DFT results

SnNiMnO4 (#74) was studied in PBE+U, where its maximum local spin moment equals 4.570 μ_B. Within r2SCAN, Cr2CuAgO4 (#12) is found to have a maximum local spin moment of 2.868 μ_B. A sheet of Cr2I2ClBr3 (-0.5% biaxial strain in its plane) was studied in r2SCAN, where its maximum local spin moment equals 3.087 μ_B, its strain energy equals 0.392 meV atom⁻¹ and its average in-plane stress (tensile positive) equals -0.221 N/m. Within PBE+U, MoNi2Ba3O9 (#194) is found to have a maximum local spin moment of 1.580 μ_B. Within PBE, MnBaSb2 (#139) (at p = 0.5 GPa) is found to have a maximum local spin moment of 3.762 μ_B. Measurements on MnBaSb2 (I4/mmm) find an ordered moment of 3.95 μB (for Mn, at 4 K, by neutron diffraction, on a single crystal). CuRh2O4 (Fd-3m) (+1% biaxial strain in the (001) plane, other dimensions held) was studied in revPBE, where its maximum local spin moment equals 0.000 μ_B. When CuRh2O4 (I41/amd) is measured, the ordered moment is 0.56 μB (for Cu, reduced by quantum fluctuations, at 4 K, by neutron diffraction, on a powder). Within r2SCAN, h-yttrium orthoferrite (#194) (FM spin arrangement) is found to have a maximum local spin moment of 4.124 μ_B. Within PBE+U, PdMn2Na3O6 (#12) is found to have a maximum local spin moment of 4.280 μ_B. Within PBEsol, VHf2TiO8 (#3) is found to have a maximum local spin moment of 0.935 μ_B. Within PBEsol+U, rutile-type cobalt(II) fluoride is found to have a maximum local spin moment of 2.729 μ_B. In experiments on it, the ordered moment is 2.57 μB (rutile, powder, for Co, neutron diffraction). SrCu3Cr4O12 (Im-3) was studied in PBE+U, where its maximum local spin moment equals 2.810 μ_B. Within r2SCAN, BaSrNiWO6 (F-43m) (+1.6% uniaxial strain along [001], other dimensions held) is found to have a maximum local spin moment of 1.700 μ_B, a strain energy of 2.065 meV atom⁻¹ and a uniaxial stress (tension positive) of 3.531 GPa. Within PBE+U, Mn2Ni2O7 (#227) is found to have a maximum local spin moment of 4.200 μ_B. Within PBE, FeLi2P2S6 (#149) is found to have a maximum local spin moment of 3.394 μ_B. Within rSCAN, MnPS3 (C2/m) (+3% biaxial strain in the (001) plane) is found to have a maximum local spin moment of 4.409 μ_B. When unstrained MnPS3 (C2/m) is measured, the ordered moment is 4.43 μB (for Mn, by neutron diffraction). V5K2Rb2O12 (#164) was studied in r2SCAN, where its maximum local spin moment equals 2.180 μ_B. Within LDA, potassium tetrafluoromanganate(II) (#139) is found to have a maximum local spin moment of 3.972 μ_B. Experiment gives it an ordered moment of 4.5 μB (tetragonal, for Mn, neutron diffraction). tetragonal perovskite VPbO3 was studied in SCAN, where its maximum local spin moment equals 0.987 μ_B. lithium manganese(III) oxide (#13) (+1.5% [001]/[010] shear strain) was studied in PBE, where its maximum local spin moment equals 3.444 μ_B, its strain energy equals 0.391 meV atom⁻¹ and its shear stress τ equals 0.877 GPa. Experimentally, unstrained LiMnO2 (Pmmn) has an ordered moment of 3.69 μB (for Mn, 11 K, neutron powder diffraction). Within r2SCAN, NbFeMn2O6 (#146) is found to have a maximum local spin moment of 4.490 μ_B. Within HSE06, an ultrathin sheet of vanadium ditelluride (isotropic in-plane strain of +2%) is found to have a maximum local spin moment of 1.756 μ_B. CoLi4F7 (#216) was studied in LDA+U, where its maximum local spin moment equals 3.213 μ_B. SnCoAg2O4 (#12) (↑↓↑↓ spin stacking of (001) planes) was studied in PBE, where its maximum local spin moment equals 2.494 μ_B and its E − E(FM start) equals -12.19 meV per Co atom. Within PBE, cerium monoxide (#160) (remark: not the ground state) is found to have a maximum local spin moment of 1.073 μ_B.